DFT results

compound, symmetry, experiment, method, remark, result
Sc₂V₄O₉, #13, -, r²SCAN+U, -, max. phonon frequency 698 cm^-1; ⟨ωph⟩ 376 cm^-1; Debye temperature from the mean phonon frequency 721 K; maximum phonon gap width Δω_max 0 cm^-1; zero-point vibrational energy (ZPVE) 69.9 meV per atom; constant-volume specific heat capacity at 298 K 0.645 kJ/(kg K)
CaO2, Pna21, -, DFT-r2SCAN, -, max. phonon frequency 888 cm^-1; ⟨ωph⟩ 334 cm^-1; Debye temperature from the mean phonon frequency 640 K; maximum phonon gap width Δω_max 373 cm^-1; zero-point vibrational energy (ZPVE) 62.1 meV per atom; constant-volume specific heat capacity at 298 K 0.830 kJ/(kg K)
Na5Y4Si4O16F, I-4, -, DFT-r2SCAN, -, "max. phonon frequency 1040 cm^-1; ωLO,max at Γ 1037 cm^-1; ⟨ωph⟩ 392 cm^-1; Debye temperature from the mean phonon frequency 753 K; maximum phonon gap width Δω_max 282 cm^-1; zero-point vibrational energy (ZPVE) 73.0 meV per atom"
MgHfRh₂, #225, -, DFT-r2SCAN, -, max. phonon frequency 318 cm^-1; ⟨ωph⟩ 182 cm^-1; Debye temperature from the mean phonon frequency 349 K; maximum phonon gap width Δω_max 110 cm^-1; zero-point vibrational energy (ZPVE) 33.8 meV per atom; constant-volume specific heat capacity at 298 K 0.227 kJ/(kg K)
Sr3MnN3, P63/m, -, DFT-r2SCAN, -, max. phonon frequency 692 cm^-1; ⟨ωph⟩ 252 cm^-1; Debye temperature from the mean phonon frequency 483 K; maximum phonon gap width Δω_max 150 cm^-1; zero-point vibrational energy (ZPVE) 46.8 meV per atom; constant-volume specific heat capacity at 298 K 0.417 kJ/(kg K)
Li7UO6, R3, -, r²SCAN+U, -, "max. phonon frequency 768 cm^-1; ωLO,max at Γ 740 cm^-1; ⟨ωph⟩ 386 cm^-1; Debye temperature from the mean phonon frequency 740 K; maximum phonon gap width Δω_max 36 cm^-1; zero-point vibrational energy (ZPVE) 71.7 meV per atom"
fischesserite (Ag₃AuSe₂), -, -, DFT-r2SCAN, -, "max. phonon frequency 219 cm^-1; ωLO,max at Γ 214 cm^-1; ⟨ωph⟩ 91 cm^-1; Debye temperature from the mean phonon frequency 175 K; maximum phonon gap width Δω_max 27 cm^-1; zero-point vibrational energy (ZPVE) 16.9 meV per atom"
Sc₅Si₃, #193, -, DFT-r2SCAN, -, max. phonon frequency 348 cm^-1; ⟨ωph⟩ 221 cm^-1; Debye temperature from the mean phonon frequency 423 K; maximum phonon gap width Δω_max 0 cm^-1; zero-point vibrational energy (ZPVE) 41.0 meV per atom; constant-volume specific heat capacity at 298 K 0.583 kJ/(kg K)
Ba2CuO2F, R-3m, -, DFT-r2SCAN, -, "max. phonon frequency 683 cm^-1; ωLO,max at Γ 683 cm^-1; ⟨ωph⟩ 209 cm^-1; Debye temperature from the mean phonon frequency 401 K; maximum phonon gap width Δω_max 187 cm^-1; zero-point vibrational energy (ZPVE) 38.9 meV per atom"
Li3SbO4, P2/c, -, DFT-r2SCAN, -, "max. phonon frequency 764 cm^-1; ωLO,max at Γ 764 cm^-1; ⟨ωph⟩ 384 cm^-1; Debye temperature from the mean phonon frequency 737 K; maximum phonon gap width Δω_max 20 cm^-1; zero-point vibrational energy (ZPVE) 71.4 meV per atom"
HgAsP, C2, -, r²SCAN+rVV10, -, max. phonon frequency 383 cm^-1
Ag₃TaTe₂Se₂, #35, -, r²SCAN+rVV10, -, "max. phonon frequency 258 cm^-1; ωLO,max at Γ 258 cm^-1; ⟨ωph⟩ 122 cm^-1; Debye temperature from the mean phonon frequency 234 K; maximum phonon gap width Δω_max 44 cm^-1; zero-point vibrational energy (ZPVE) 22.7 meV per atom"
CaNiPt3O8, R-3m, -, r²SCAN+U, -, "max. phonon frequency 633 cm^-1; ωLO,max at Γ 633 cm^-1; ⟨ωph⟩ 385 cm^-1; Debye temperature from the mean phonon frequency 738 K; maximum phonon gap width Δω_max 0 cm^-1; zero-point vibrational energy (ZPVE) 71.6 meV per atom"
Ir4Ge5, P-4c2, -, DFT-r2SCAN, "has imaginary modes; may be too low, without LO-TO splitting", max. phonon frequency 319 cm^-1
Ba2OsH6, Fm-3m, -, DFT-r2SCAN, -, max. phonon frequency 1857 cm^-1; ⟨ωph⟩ 727 cm^-1; Debye temperature from the mean phonon frequency 1395 K; maximum phonon gap width Δω_max 678 cm^-1; zero-point vibrational energy (ZPVE) 135.2 meV per atom; constant-volume specific heat capacity at 298 K 0.244 kJ/(kg K)
ZnInGaO4, Cmcm, -, DFT-r2SCAN, -, "max. phonon frequency 746 cm^-1; ωLO,max at Γ 746 cm^-1; ⟨ωph⟩ 345 cm^-1; Debye temperature from the mean phonon frequency 662 K; maximum phonon gap width Δω_max 0 cm^-1; zero-point vibrational energy (ZPVE) 64.2 meV per atom"
Fe₃Ga₄, #12, "Debye temperature = 230 K (base-centred monoclinic, calorimetric, specific heat)", DFT-r2SCAN, -, max. phonon frequency 294 cm^-1; ⟨ωph⟩ 177 cm^-1; Debye temperature from the mean phonon frequency 339 K; maximum phonon gap width Δω_max 0 cm^-1; zero-point vibrational energy (ZPVE) 32.8 meV per atom; constant-volume specific heat capacity at 298 K 0.365 kJ/(kg K)
Gd₃AlVS₇, #173, -, DFT-r2SCAN, -, "max. phonon frequency 491 cm^-1; ωLO,max at Γ 490 cm^-1; ⟨ωph⟩ 214 cm^-1; Debye temperature from the mean phonon frequency 411 K; maximum phonon gap width Δω_max 70 cm^-1; zero-point vibrational energy (ZPVE) 39.9 meV per atom"
NbP, P-6m2, -, DFT-r2SCAN, -, max. phonon frequency 394 cm^-1; ⟨ωph⟩ 271 cm^-1; Debye temperature from the mean phonon frequency 521 K; maximum phonon gap width Δω_max 21 cm^-1; zero-point vibrational energy (ZPVE) 50.5 meV per atom; constant-volume specific heat capacity at 298 K 0.346 kJ/(kg K)
BaZnTiSe₄, #125, -, r²SCAN+rVV10, -, "max. phonon frequency 365 cm^-1; ωLO,max at Γ 365 cm^-1; ⟨ωph⟩ 150 cm^-1; Debye temperature from the mean phonon frequency 288 K; maximum phonon gap width Δω_max 100 cm^-1; zero-point vibrational energy (ZPVE) 27.9 meV per atom"
La₂Si₃O₉, #176, -, DFT-r2SCAN, -, "max. phonon frequency 1088 cm^-1; ωLO,max at Γ 1088 cm^-1; ⟨ωph⟩ 455 cm^-1; Debye temperature from the mean phonon frequency 874 K; maximum phonon gap width Δω_max 117 cm^-1; zero-point vibrational energy (ZPVE) 84.7 meV per atom"
Pr₃Al₄Si₆, #164, -, DFT-r2SCAN, -, max. phonon frequency 386 cm^-1; ⟨ωph⟩ 230 cm^-1; Debye temperature from the mean phonon frequency 441 K; maximum phonon gap width Δω_max 0 cm^-1; zero-point vibrational energy (ZPVE) 42.8 meV per atom; constant-volume specific heat capacity at 298 K 0.412 kJ/(kg K)
CaAu₂Ge₂, #139, -, DFT-r2SCAN, -, max. phonon frequency 252 cm^-1; ⟨ωph⟩ 113 cm^-1; Debye temperature from the mean phonon frequency 216 K; maximum phonon gap width Δω_max 65 cm^-1; zero-point vibrational energy (ZPVE) 20.9 meV per atom; constant-volume specific heat capacity at 298 K 0.209 kJ/(kg K)
FeSn₂F₆, #2, -, r²SCAN+U+rVV10, -, "max. phonon frequency 453 cm^-1; ωLO,max at Γ 453 cm^-1; ⟨ωph⟩ 205 cm^-1; Debye temperature from the mean phonon frequency 393 K; maximum phonon gap width Δω_max 0 cm^-1; zero-point vibrational energy (ZPVE) 38.1 meV per atom"
AgTaS₃, #63, -, DFT-r2SCAN, "may be too low, without LO-TO splitting", max. phonon frequency 391 cm^-1
Li3PS4, Pmn21, -, DFT-r2SCAN, -, "max. phonon frequency 592 cm^-1; ωLO,max at Γ 590 cm^-1; ⟨ωph⟩ 289 cm^-1; Debye temperature from the mean phonon frequency 555 K; maximum phonon gap width Δω_max 82 cm^-1; zero-point vibrational energy (ZPVE) 53.8 meV per atom"
Ba₆Mg₁₁F₃₄, #2, -, DFT-r2SCAN, -, "max. phonon frequency 585 cm^-1; ωLO,max at Γ 585 cm^-1; ⟨ωph⟩ 277 cm^-1; Debye temperature from the mean phonon frequency 532 K; maximum phonon gap width Δω_max 0 cm^-1; zero-point vibrational energy (ZPVE) 51.6 meV per atom"
lucabindiite (KAs₄O₆Cl), -, -, r²SCAN+rVV10, -, max. phonon frequency 820 cm^-1; ⟨ωph⟩ 316 cm^-1; Debye temperature from the mean phonon frequency 606 K; maximum phonon gap width Δω_max 205 cm^-1; zero-point vibrational energy (ZPVE) 58.8 meV per atom; constant-volume specific heat capacity at 298 K 0.502 kJ/(kg K)
AlBS₃, #36, -, r²SCAN+rVV10, -, "max. phonon frequency 787 cm^-1; ωLO,max at Γ 787 cm^-1; ⟨ωph⟩ 350 cm^-1; Debye temperature from the mean phonon frequency 671 K; maximum phonon gap width Δω_max 64 cm^-1; zero-point vibrational energy (ZPVE) 65.1 meV per atom"
CuAl3As2Se2, P-4m2, -, DFT-r2SCAN, -, "max. phonon frequency 405 cm^-1; ωLO,max at Γ 405 cm^-1; ⟨ωph⟩ 213 cm^-1; Debye temperature from the mean phonon frequency 408 K; maximum phonon gap width Δω_max 97 cm^-1; zero-point vibrational energy (ZPVE) 39.6 meV per atom"
Cs₂TiOF₄, #63, -, DFT-r2SCAN, -, "max. phonon frequency 970 cm^-1; ωLO,max at Γ 970 cm^-1; ⟨ωph⟩ 233 cm^-1; Debye temperature from the mean phonon frequency 447 K; maximum phonon gap width Δω_max 306 cm^-1; zero-point vibrational energy (ZPVE) 43.4 meV per atom"
Li4RhSbO6, C2, -, DFT-r2SCAN, -, "max. phonon frequency 687 cm^-1; ωLO,max at Γ 687 cm^-1; ⟨ωph⟩ 373 cm^-1; Debye temperature from the mean phonon frequency 715 K; maximum phonon gap width Δω_max 0 cm^-1; zero-point vibrational energy (ZPVE) 69.3 meV per atom"